Simulation summary

[rev-vdW-DF2] SrHfPt2Ga2 (Imm2), at a pressure of 0.5 GPa: volume = 20 Å³/atom
[PBE] W3MoN4 (P3m1): calculated E_g = 0.0 eV
[rev-vdW-DF2] Ge2SbScSe5 (P3m1) (remark: doubtful): m_e* = 0.57 m0
[PBEsol] Cs6ZnSnTe6 (Cm): volume = 47 Å³/atom
[r2SCAN] HfMo2N3 (P-3m1): mean density of states in a window of roughly ±0.2 eV centred on E_F = 0.482 states/eV per atom
[MACE-MPA-0 (machine-learned potential)] In5Ga2Sb7 (R3m): lowest Γ-point phonon frequency excluding acoustic modes (imaginary reported as negative) = 19.88 cm-1
[SevenNet-l3i5 (machine-learned potential)] ordered Sn0.125Si0.875C (P3m1): volume = 11 Å³/atom
[MACE-MPA-0 (machine-learned potential)] In2Al3BN6 (P3m1): volume = 12 Å³/atom
[PBE+D3(BJ)] WS2 (P63/mmc), (0001) plane strained biaxially by +1.6%: lattice parameter a = 3.204 Å, lattice constant c = 12.07 Å, mass density = 7.674 g/cm³, average distance from each atom to its closest neighbor = 2.418 Å, minimum distance from S to its nearest neighbors = 2.418 Å, maximum first-shell S–neighbour separation r_max = 2.418 Å [observed: unstrained WS2 (2H, P63/mmc): a = 3.153, c = 12.323 Å (X-ray diffraction); unstrained WS2 (C7, P63/mmc): density 7.5 g/cm³]
[PET-MAD-S 1.6 (machine-learned potential)] As (Pm-3m): Voigt–Reuss–Hill shear modulus = 27.76 GPa, Hill-averaged Young's modulus = 73.88 GPa, stiffness matrix element C11 = 159.1 GPa, stiffness matrix element C12 = 29.65 GPa, stiffness matrix element C44 = 14.45 GPa [observed: As (R-3m): Young's modulus 75.8 GPa]
[r2SCAN] Ge4ScBi3Te10 (Pm), (001) plane strained biaxially by -0.75%: maximum first-shell Bi–neighbour separation r_max = 3.683 Å, strain perpendicular to the (001) plane = 0.418 %
[PET-OMat-S+D3(BJ) (machine-learned potential)] ordered Ba0.5Sr0.5ZrO3 (P4/mmm), +3.6% (001) biaxial strain, out-of-plane dimension fixed: E_strain = 40.79 meV atom⁻¹, direction-averaged in-plane stress σ_ip (positive for tension) = 11.33 GPa
[rigid-ion Morse (force field)] t-ZrO2, sheared by +3% between the [001] and [100] axes (remark: doubtful: this method may have relaxed the cell to another structure than the given one): E_strain = 3.436 meV atom⁻¹, shear stress σ_s = 3.320 GPa
[PET-MAD-S 1.6 (machine-learned potential)] GaSb: volume = 29 Å³/atom
[PBEsol] PbSn9 (C2): mass density = 7.749 g/cm³, average distance from each atom to its closest neighbor = 3.018 Å, β (conventional cell) = 93.83 °, minimum distance from Sn to its nearest neighbors = 2.988 Å, maximum first-shell Sn–neighbour separation r_max = 3.234 Å
[PBE] PtCu2 (C2/m): volume = 13 Å³/atom
[optB88-vdW] BaAlSiH (P3m1): volume = 21 Å³/atom
[PBE] Cr2Nb4Si5 (Ibam): calculated k-mesh bandgap (can be wider than the actual bandgap, values under 0.1 eV given as 0) = 0.00 eV
[PBE] LaLuNb2O8 (I-4): mass density = 6.537 g/cm³, average distance from each atom to its closest neighbor = 1.961 Å, lattice parameter a = 5.302 Å, lattice constant c = 11.34 Å, average Lu-site bond length (8 nearest neighbors) = 2.380 Å
[PBEsol] MgGeNP (P3m1): m_e* = 0.30 m0
[rev-vdW-DF2] ordered W0.25Mo0.75O3 (Pm), (001) plane strained biaxially by +0.75%: orientationally averaged effective hole mass (harmonic average) = 1.851 m0, E_strain = 1.071 meV atom⁻¹, direction-averaged in-plane stress σ_ip (positive for tension) = 1.878 GPa
[PBE] Ga2SeS (Pmn21): enthalpy of formation = -0.5 eV per atom
[BLYP] Sn5C3 (P-43m): Poisson's ratio (Voigt–Reuss–Hill average) = 0.265, empirically predicted hardness H_V = 4.925 GPa, longitudinal wave speed c_L in a polycrystal = 4.226 km/s, polycrystalline transverse sound velocity = 2.389 km/s, θ_D from the mean sound velocity = 278.7 K
[PBEsol] MoCo2Al (P4/mmm) (remark: doubtful): magnetic moment = 0.1 μ_B/atom